{"compound": "barium scandium phosphide (BaScP)", "space_group": "P4/nmm", "method": "DFT-r2SCAN", "V/N [Å³/atom]": 32.3}
{"compound": "Al4 As3 Ga1 N2", "space_group": "R3m", "system": "+1.5% (0001) biaxial strain", "method": "SCAN+rVV10", "V/N [Å³/atom]": 17.7}
{"compound": "ordered Rb0.8K0.2H", "space_group": "R-3m", "method": "r2SCAN-L", "V/N [Å³/atom]": 25.4}
{"compound": "ordered InP0.5Sb0.5", "space_group": "R3m", "method": "MACE-MPA-0+D3(BJ) (machine-learned potential)", "V/N [Å³/atom]": 30.0}
{"compound": "RbLiHgF6", "space_group": "P312", "method": "DFT-PBEsol", "V/N [Å³/atom]": 17.3}
{"compound": "vanadium niobium tungsten carbide (VNbWC3)", "space_group": "I4mm", "method": "MACE-MPA-0 (machine-learned potential)", "V/N [Å³/atom]": 10.4}
{"compound": "sodium hafnium fluoride (Na2HfF6)", "space_group": "P-62m", "method": "DFT-PBEsol", "V/N [Å³/atom]": 11.2}
{"compound": "Br3 Cd1 P1 Zn2", "space_group": "Pm", "method": "PET-OMAD-S+D3(BJ) (machine-learned potential)", "V/N [Å³/atom]": 25.6}
{"compound": "3R-MoS2", "space_group": "R3m", "system": "uniaxial [1-100] strain of +1%", "experiment": "unstrained MoS2 (R3m): volume = 17.73 Å³/atom (diffraction)", "method": "HSE06+D3", "V/N [Å³/atom]": 17.7}
{"compound": "intermetallic LaAuSn", "space_group": "P6_3mc", "method": "OFR2", "V/N [Å³/atom]": 25.5}
{"compound": "intermetallic InBi", "space_group": "F-43m", "experiment": "InBi (P4/nmm): volume = 29.88 Å³/atom (diffraction)", "method": "TM", "V/N [Å³/atom]": 37.8}
{"compound": "3C-AlN", "system": "-1% (001) biaxial strain", "experiment": "unstrained AlN (P63mc): volume = 10.43 Å³/atom (diffraction)", "method": "DFT (LDA)", "V/N [Å³/atom]": 10.1}
{"compound": "RuCoNiAl3", "space_group": "P4mm", "system": "-1% biaxial strain in the (110) plane", "method": "DFT-r2SCAN", "V/N [Å³/atom]": 12.0}
{"compound": "anatase TiO2", "space_group": "I41/amd", "experiment": "volume = 11.17 Å³/atom (diffraction)", "method": "Buckingham (force field)", "V/N [Å³/atom]": 11.3}
{"compound": "tantalum niobium silicide (Ta2NbSi)", "space_group": "Ama2", "method": "HSE03+SOC", "V/N [Å³/atom]": 16.6}
{"compound": "SrIrO6I", "space_group": "P312", "method": "PBEsol+U", "V/N [Å³/atom]": 14.3}
{"compound": "Hf2ZnN", "space_group": "R-3m", "method": "DFT (LDA)", "V/N [Å³/atom]": 14.7}
{"compound": "calcium magnesium telluride (CaMg2Te3)", "space_group": "Immm", "method": "vdW-DF", "V/N [Å³/atom]": 30.3}
{"compound": "Hf4CuZnN2", "space_group": "P-6m2", "method": "HISS+SOC", "V/N [Å³/atom]": 15.3}
{"compound": "hafnon (HfSiO4)", "system": "+2% (110) biaxial strain", "experiment": "unstrained HfSiO4 (I41/amd): volume = 10.73 Å³/atom (diffraction)", "method": "DFT-PBEsol", "V/N [Å³/atom]": 10.9}
{"compound": "BaSrMgSb2", "space_group": "Cmc21", "method": "DFT-PBEsol", "V/N [Å³/atom]": 34.6}
{"compound": "Pd", "system": "uniaxial [111] strain of -1.6%", "experiment": "unstrained Pd (Fm-3m): volume = 14.75 Å³/atom (diffraction)", "method": "DFT-HSE06", "V/N [Å³/atom]": 14.8}
{"compound": "intermetallic MgMoPd6", "space_group": "P4/mmm", "method": "DFT-r2SCAN", "V/N [Å³/atom]": 15.0}
{"compound": "ordered BaMgAl0.5Ga2.5", "space_group": "C222", "method": "DFT-r2SCAN", "V/N [Å³/atom]": 23.8}